First-principles data

With WC, we obtain for Ti4PdAu (space group Cmmm) a density of states within about 0.2 eV of the Fermi level of 0.619 states/eV per atom. Calculations on BaPtF₆ (space group R3̄m) with HSE (remark: doubtful: it includes the strain energy of another functional's geometry) yield a formation energy of -2.55 eV per atom. With PET-MAD-S 1.6+D3(BJ) (machine-learned potential), we obtain for K₂InBiI₆ (space group R3̄) a shear modulus (Hill average) of 4.78 GPa, a Young's modulus (Hill average) of 12.88 GPa, an elastic constant C11 of 20.95 GPa, an elastic constant C12 of 11.84 GPa, an elastic constant C13 of 11.28 GPa and an elastic constant C33 of 17.12 GPa. Calculations on zinc-blende NiN (fixed MnN cell) with SOGGA yield a net magnetic moment of 0.00 μB per atom. Calculations on Co₂TiSi₂ (space group I4/mmm) with r²SCAN (remark: without LO-TO splitting) yield a highest zone-center phonon frequency of 560 cm⁻¹. Calculations on VCo2 (space group Immm) with PET-OMat-S (machine-learned potential) yield a shear modulus (Hill average) of 68.07 GPa, a Young's modulus (Hill average) of 182.7 GPa, a Poisson's ratio (Hill average) of 0.342, a longitudinal speed of sound in a polycrystal of 5.864 km/s, a transverse speed of sound in a polycrystal of 2.876 km/s and an elastic Debye temperature of 427.8 K. With PET-OMat-S (machine-learned potential), we obtain for PdAuIn₄ (space group P4/mmm) (remark: without LO-TO splitting) a highest zone-center phonon frequency of 155 cm⁻¹. With GGA-PBEsol, we obtain for Y2TeH4 (space group R-3m) an elastic constant C13 of 31.19 GPa, an elastic constant C33 of 172.4 GPa, an elastic constant C44 of 47.23 GPa, a Poisson's ratio (Hill average) of 0.209, a longitudinal speed of sound in a polycrystal of 5.363 km/s and a transverse speed of sound in a polycrystal of 3.253 km/s. With GGA-PBEsol, we obtain for MgCl₂ (space group P4₂/mnm) a calculated smallest direct gap of 4.578 eV. Measurements on MgCl2 (R-3m) find a band gap of 9.2 eV. Calculations on PbCdSnTe₃ (space group Imm2) with MVS yield a density of states within about 0.2 eV of the Fermi level of 0.059 states/eV per atom. With GGA-PBEsol, we obtain for Zn₅S₄Te (space group I4̄) a volume of 20.7 Å³ per atom. With GGA-PBEsol, we obtain for TaNb₂AsSb₂ (space group Imm2) a lowest optical phonon at the zone centre (negative if imaginary) of 38.10 cm⁻¹. Calculations on MoSi (space group P2₁3) with PET-MAD-S 1.6 (machine-learned potential) yield a volume of 14.2 Å³ per atom. Calculations on reidite (ZrSiO₄) (pressurized to 5 GPa) with rigid-ion Morse (force field) yield a volume of 9.8 Å³ per atom. In experiments on ZrSiO4 (I41/a) at ambient pressure, the volume is 9.81 Å³/atom (diffraction). Calculations on HfPdGeSi (space group Pmn21) with GGA-PBEsol yield a density of 9.434 g/cm³, a mean distance to the nearest neighbour of 2.612 Å, a lattice constant a of 3.634 Å, a lattice constant b of 5.721 Å, a lattice constant c of 6.529 Å and a mean distance from the Hf site to its 10 nearest neighbours of 2.817 Å. Calculations on La3Sn2Ga (space group P-3m1) with mBEEF yield a density of states within about 0.2 eV of the Fermi level of 0.813 states/eV per atom. Calculations on ZnCd₂HgS₃Se (space group Pm) with Stillinger-Weber (force field) yield a bulk modulus of 66 GPa. Calculations on baddeleyite-type HfO₂ (+3.38% shear, axes [001] and [010]) with HSE yield a calculated smallest direct gap of 5.710 eV. As measured, unstrained HfO2 (monoclinic, P21/c) has a smallest direct gap of 5.61 eV (powder, 300 K, diffuse reflectance). Calculations on TaPd (space group P4/nmm) (-1.6% strain applied along the [100] axis) with SevenNet-0 (machine-learned potential) (remark: without LO-TO splitting) yield a highest zone-center phonon frequency of 188 cm⁻¹. With rMGGAC, we obtain for Al₄P₃As (space group R3m) a mean electron effective mass of 0.33 electron masses. Calculations on K3Ag3Sb2 (space group R-3m) with r²SCAN yield a mean electronic relative permittivity of 7.769 and a long-wavelength refractive index (mean over directions) of 2.787. Calculations on Al₂NP (space group Cm) (-2% strain applied along the [100] axis) with HSE yield a calculated smallest direct gap of 1.008 eV. With GGA-PBEsol, we obtain for KSeO₂F (space group P2₁/m) a lattice constant a of 4.463 Å, a lattice constant b of 6.043 Å, a lattice constant c of 7.136 Å, a density of 3.067 g/cm³, a mean distance to the nearest neighbour of 1.937 Å and a β of the conventional cell of 108.0 °. With HSE, we obtain for Zn₄O₃S (space group I4̄2m) (pressurized to 8 GPa) a calculated smallest direct gap of 2.486 eV.